Within r2SCAN meta-GGA, the (111) surface of Y2PdGa [P21/m] is found to have a work function φ of 3.46 eV. PdAuSi [P-62m, no. 189] was studied in r²SCAN+rVV10, where its formation energy equals -0.25 eV/atom. Within r2SCAN meta-GGA, CoIr7Au [P-3m1] is found to have a calculated density of 20.70 g/cm³, a decomposition energy (negative if stable) of 51 meV per atom, a cohesive energy of 6.40 eV/atom and a D(E_F) of 0.86 per eV per atom. BaLa2GeSe2 [P-3m1, no. 164] was studied in r²SCAN+rVV10, where its calculated density equals 5.64 g/cm³, its decomposition energy (negative if stable) equals 25 meV per atom, its cohesive energy equals 5.26 eV/atom and its D(E_F) equals 0.06 per eV per atom. Within r2SCAN meta-GGA, Ba2Sc2O5 [Pc] is found to have a formation energy of -3.39 eV/atom. Within r2SCAN meta-GGA, Mg3Sb2 [P-3m1, no. 164] is found to have an average volume per atom of 26.2 A^3/atom. In the lab, it shows a volume of 26.18 Å³/atom (diffraction). EuCu18In9Ga7HfO36 [P3m1, no. 156] was studied in r2SCAN meta-GGA (remark: the magnetic order is undecided), where its magnetic moment equals 0.09 μB per atom. Gd3IrTe2 [I4/mmm, no. 139] was studied in r²SCAN+rVV10, where its average volume per atom equals 28.1 A^3/atom. ordered Hg0.5Cd0.5Te0.25Se0.75 [C2, no. 5] (temperature: 300) was studied in Boltzmann equation in r²SCAN+rVV10, where its lattice thermal conductivity (κ_xx + κ_yy + κ_zz)/3 at 300 K (r2SCAN, BTE) equals 0.42 W/mK, its lowest principal lattice thermal conductivity at 300 K from the phonon Boltzmann equation with r2SCAN force constants equals 0.40 W/mK, its r2SCAN Boltzmann-transport lattice thermal conductivity anisotropy (highest/lowest direction) at 300 K equals 1.08, its mean ratio of phonon line width to phonon frequency at 300 K (DFT-BTE, r2SCAN) equals 7.89 % and its off-diagonal share of the lattice thermal conductivity at 300 K from r2SCAN Boltzmann transport equals 25.00 %. Within G0W0 with spin-orbit coupling, ordered ZnGa2Se2.4S1.6 [I-42m, no. 121] is found to have a calculated bandgap energy of 2.65 eV. BaSrSF2 [P3m1, no. 156] was studied in r²SCAN+U, at the excited state's structure, where its Ce³⁺ 5d-to-CB energy separation ΔE equals 0.84 eV. GdIn3Ga8F36 [P321, no. 150] was studied in r2SCAN meta-GGA, where its calculated density equals 4.71 g/cm³, its decomposition energy (negative if stable) equals 33 meV per atom and its cohesive energy equals 4.34 eV/atom. ZrTa2 [P-3m1, no. 164] was studied in r2SCAN meta-GGA, where its formation energy equals 0.12 eV/atom. Within r2SCAN meta-GGA, the (11-20) surface of ZnHfN2 [P3m1] (remark: on (11−20), C next to Hf, H to Hf and N) is found to have a r2SCAN CH4(g) dissociative chemisorption barrier of 0.59 eV, a r2SCAN activation energy for dissociation of adsorbed CH4 of 0.78 eV and an E_TS for CH4 dissociation in r2SCAN of 0.59 eV. a tetragonal CrB(112) slab (slab: large) was studied in r2SCAN meta-GGA, where its DFT-r2SCAN adsorption energy of atomic hydrogen equals -0.58 eV, its DFT-r2SCAN adsorption energy of atomic nitrogen equals -1.11 eV and its r2SCAN adsorption energy of H relative to that of N equals 0.54 eV. Nd6Dy9H4O15F11 [Cm, no. 8] was studied in r2SCAN meta-GGA (remark: 4f moments left out), where its magnetic moment equals 0.00 μB per atom. Within HSE06+TS (on r²SCAN+rVV10's structures, with its gain from restacking), Nb4S9 [R3m] (scheme: MBD-FI, parts: layers) is found to have a HSE06+TS exfoliation energy of 17.3 meV/Å^2. Within r2SCAN meta-GGA, La2Ni3CuSb4 [P-4m2] is found to have a calculated density of 8.12 g/cm³, a decomposition energy (negative if stable) of 8 meV per atom, a cohesive energy of 4.31 eV/atom and a D(E_F) of 0.31 per eV per atom. Within r2SCAN meta-GGA, Zr3O3N2 [Cmcm, no. 63] is found to have a formation energy of -2.91 eV/atom. Within r2SCAN meta-GGA, rutile CrO2 [P42/mnm] is found to have a calculated density of 4.94 g/cm³, a decomposition energy (negative if stable) of -26 meV per atom, a cohesive energy of 5.24 eV/atom and a D(E_F) of 0.14 per eV per atom. Measurements on CrO2 (P42/mnm) find a density of 4.89 g/cm³ (rutile, X-ray density) and a cohesive energy of 5.16 eV per atom. The (0001) surface of Zr4W3Mo5 [P-6m2] was studied in r2SCAN meta-GGA, where its surface energy σ equals 2.82 J m-2. Ga2Ge2O7 [P2/m] was studied in HSE06 hybrid DFT, where its HSE06 Fermi surface complexity factor for electrons equals 1, its HSE06 conduction-band effective mass in the light-mass direction equals 0.25 m₀, its m_e* (HSE06, heaviest direction) equals 0.31 m₀, its smallest HSE06-calculated vertical energy difference between the electron band and the next band near the CB edge equals 1.06 eV, its assured electron complexity factor (HSE06) equals 1 and its assured HSE06 electron DOS effective mass equals 0.28 m₀. Nb7S12F [Cm] was studied in r²SCAN+rVV10, where its average volume per atom equals 20.6 A^3/atom. Hg(HF)(OH)F [P21, no. 4] was studied in HSE06 hybrid DFT, where its calculated minimum direct band gap equals 3.48 eV and its calculated band gap including spin-orbit coupling equals 3.37 eV. The (113) surface of NbNi6Al [P4/mmm] (no spin) was studied in r2SCAN meta-GGA, where its work function φ equals 4.73 eV. NaCuHgHfO4 [P-1] was studied in HSE06 hybrid DFT, where its calculated bandgap energy equals 2.49 eV. Sr5Y2O8 [Cmcm] was studied in r²SCAN+rVV10, where its average volume per atom equals 15.9 A^3/atom. Within r²SCAN+rVV10, CsSc3O2N2 [P21/m, no. 11] is found to have an average volume per atom of 15.9 A^3/atom. Mo2Re3O2N8H5 [Cm, no. 8] was studied in r²SCAN+rVV10, where its formation energy equals -0.62 eV/atom. Ca2MgMoO6 [P21/c, no. 14] was studied in r2SCAN meta-GGA, where its average volume per atom equals 11.5 A^3/atom. Within r²SCAN+rVV10, Sr4GeTe2 [I-42d] is found to have a G-modulus of 21 GPa and an E-modulus of 53 GPa. Copper on the beryllium site (CuBe) in MgBe3Te4 [Pmn21, no. 31] was studied in r²SCAN, against HSE06's band edges, where its E_A − E_V for Cu equals 0.74 eV and its deepest defect level measured from the nearest band edge equals 0.74 eV.